{"formula": "In2Ga2AsP3", "sg": "R3m", "case": "at 0.5 GPa", "xc": "SevenNet-0 (machine-learned potential)", "lowest optical phonon at the zone centre (negative if imaginary) [cm⁻¹]": 20.60}
{"formula": "Cd2Zn2SSe3", "sg": "Amm2", "xc": "r2SCAN", "volume [Å³ per atom]": 24.8}
{"formula": "LaYSbC2", "sg": "I4mm", "xc": "r2SCAN", "Drude plasma energy (mean over directions) [eV]": 4.870, "Drude plasma energy (in the basal plane) [eV]": 5.900, "Drude plasma energy (along c) [eV]": 1.243, "resistivity times mean free path, ρλ (mean over directions) [10⁻¹⁶ Ω m²]": 15.85, "resistivity times mean free path, ρλ (in the basal plane) [10⁻¹⁶ Ω m²]": 10.83, "resistivity times mean free path, ρλ (along c) [10⁻¹⁶ Ω m²]": 217.2}
{"formula": "LaSi2Al2", "sg": "I4/mmm", "xc": "LDA", "remark": "doubtful: it includes the strain energy of another functional's geometry", "energy of formation [eV per atom]": -0.42}
{"formula": "Hf2Ta2CN3", "sg": "P3m1", "case": "constrained to the Hf2Zr2CN3 lattice", "xc": "SG4", "density of states within about 0.2 eV of the Fermi level [states/eV per atom]": 0.361}
{"formula": "CdZn4S4Se", "sg": "R3m", "xc": "PET-MAD-S 1.6 (machine-learned potential)", "lowest optical phonon at the zone centre (negative if imaginary) [cm⁻¹]": 31.45}
{"formula": "TlZnInCl6", "sg": "P312", "xc": "r2SCAN", "hole mass (harmonic mean over directions) [m_e]": 0.777}
{"formula": "Hf2VC2", "sg": "R-3m", "xc": "PBEsol", "volume [Å³ per atom]": 12.9}
{"formula": "Pd3Ag2AuO6", "sg": "P2/m", "xc": "rMS-RPBEl", "density of states within about 0.4 eV of the Fermi level [states/eV per atom]": 0.348}
{"formula": "BaSrMg4In2Ga2", "sg": "Amm2", "xc": "MS-B86bl", "energy of formation [eV per atom]": -0.34}
{"formula": "BaMgSe2", "sg": "P6_3/mmc", "xc": "SG4", "bulk modulus [GPa]": 49}
{"formula": "InAl2S3", "sg": "C2/m", "xc": "HSE06+D3(BJ)", "energy of formation [eV per atom]": -0.89}
{"formula": "W2SO5", "sg": "P4mm", "case": "under biaxial strain of +1% in the (110) plane", "xc": "PBEsol", "remark": "doubtful: it relaxed to a cell whose proportions differ from the given one's by over 8%; without LO-TO splitting", "top optical phonon [cm⁻¹]": 1028}
{"formula": "TlNbO3", "sg": "P4mm", "xc": "MN15-L", "calculated smallest direct gap [eV]": 2.798}
{"formula": "SnPtS3Te", "sg": "Pm", "xc": "PET-OMat-S+D3(BJ) (machine-learned potential)", "remark": "doubtful: it relaxed to a cell whose proportions differ from the given one's by over 8%", "highest zone-centre vibration of the computed cell [cm⁻¹]": 318.1}
{"formula": "Ba6Bi2SbBr3", "sg": "C2/m", "xc": "r2SCAN", "remark": "doubtful", "mean electron mass [electron masses]": 0.42}
{"formula": "BaFeRhP2", "sg": "I-4m2", "xc": "HSE06", "volume [Å³ per atom]": 18.6}
{"formula": "stannite copper cadmium germanium sulfide", "xc": "PBEsol", "volume [Å³ per atom]": 19.3, "experimental value": "Cu2CdGeS4 (Pmn21): volume = 19.85 Å³/atom (diffraction)"}
{"formula": "MgNi", "sg": "P4/mmm", "xc": "r2SCAN", "remark": "without LO-TO splitting", "top optical phonon [cm⁻¹]": 294}
{"formula": "Pt2AuCu", "sg": "P4/mmm", "xc": "EAM (force field)", "shear modulus (Hill average) [GPa]": 61.11, "Young's modulus (Hill average) [GPa]": 168.4, "elastic constant C11 [GPa]": 275.9, "elastic constant C12 [GPa]": 195.0, "elastic constant C13 [GPa]": 209.1, "elastic constant C33 [GPa]": 297.3}
{"formula": "ScMnFe3Co", "sg": "R3m", "xc": "r2SCAN+rVV10", "energy of formation [eV per atom]": -0.15}
{"formula": "La6SnSiC2", "sg": "Fm-3m", "xc": "r2SCAN", "energy of formation [eV per atom]": -0.52}
{"formula": "zinc blende beryllium monosulfide", "case": "under biaxial strain of +2% in the (110) plane", "xc": "PET-OMat-S (machine-learned potential)", "mean lattice thermal conductivity at 300 K [W/(m K)]": 117.7, "mean lattice thermal conductivity at 300 K with a single isotope of each element [W/(m K)]": 125.7}
{"formula": "ZnGa2SeSTe2", "sg": "P1", "xc": "r2SCAN", "lowest optical phonon at the zone centre (negative if imaginary) [cm⁻¹]": 71.32, "mean electronic relative permittivity": 7.627, "long-wavelength refractive index (mean over directions)": 2.762}